Calculations on RbBa$_3$NbO$_6$ in R$\bar{3}$c, rhombohedral with r2SCAN yield a bulk elastic modulus of 72 GPa.
Calculations on Hf$_3$Sn$_2$C$_2$ in P$\bar{3}$m1, trigonal with r2SCAN yield a bulk elastic modulus of 140 GPa.
With r2SCAN, we obtain for Pd3Au7 in P-6 a bulk elastic modulus of 162 GPa.
Calculations on BaPtSb in P2$_1$3, cubic with r2SCAN yield a bulk elastic modulus of 65 GPa.
Calculations on RhV3S4 in C2/m with r2SCAN yield a bulk elastic modulus of 109 GPa.
Calculations on LaTeI in Pnma, orthorhombic with r2SCAN+rVV10 yield a bulk elastic modulus of 35 GPa.
Calculations on Ti3TaSiB7 in Cmcm with r2SCAN yield a bulk elastic modulus of 257 GPa.
With r2SCAN, we obtain for Mg16PdTi15O48 in R3 a bulk elastic modulus of 178 GPa.
With r2SCAN, we obtain for BiW$_2$S$_4$Cl$_2$F in P1, triclinic a bulk elastic modulus of 23 GPa.
With r2SCAN, we obtain for SrB$_2$O$_3$F$_2$ in P2$_1$/c, monoclinic a bulk elastic modulus of 96 GPa.
Calculations on Li$_2$TeF$_6$ in P$\bar{3}$1m, trigonal with r2SCAN yield a bulk elastic modulus of 62 GPa.
Calculations on In$_3$AsSe$_6$ in P$\bar{1}$, triclinic with r2SCAN+rVV10 yield a bulk elastic modulus of 26 GPa.
Calculations on TiNbN2 in P4/mmm with r2SCAN yield a bulk elastic modulus of 311 GPa.
With r2SCAN, we obtain for NaBeAsO$_4$ in I$\bar{4}$, tetragonal a bulk elastic modulus of 65 GPa.
With PBEsol, we obtain for Na3LiNb4O12 in R-3 a bulk elastic modulus of 80 GPa.
With r2SCAN, we obtain for scandium borate in C2/c, monoclinic a bulk elastic modulus of 197 GPa. Measurements on ScBO3 (R-3c) find a bulk modulus of 166 GPa (synchrotron powder XRD in a diamond anvil cell at room temperature).
Calculations on SrDy$_3$Si$_4$ in Pmmn, orthorhombic with r2SCAN+rVV10 yield a bulk elastic modulus of 73 GPa.
Calculations on YPdSb in Pnma, orthorhombic with r2SCAN+rVV10 yield a bulk elastic modulus of 103 GPa.
Calculations on Ni$_{11}$Mn$_2$O$_{13}$ in P$\bar{1}$, triclinic with r2SCAN+U yield a bulk elastic modulus of 202 GPa.
With r2SCAN, we obtain for Mg$_2$Sn$_3$O$_8$ in P6$_3$mc, hexagonal a bulk elastic modulus of 132 GPa.
Calculations on LiLa$_2$BiO$_6$ in P2$_1$/c, monoclinic with r2SCAN yield a bulk elastic modulus of 94 GPa.
With r2SCAN+U+rVV10, we obtain for LiNi$_4$CrO$_6$ in C2/m, monoclinic a bulk elastic modulus of 197 GPa.
Calculations on Cu15Se8 in P21 with r2SCAN yield a bulk elastic modulus of 73 GPa.
Calculations on YBiW$_2$O$_9$ in C2/c, monoclinic with r2SCAN yield a bulk elastic modulus of 45 GPa.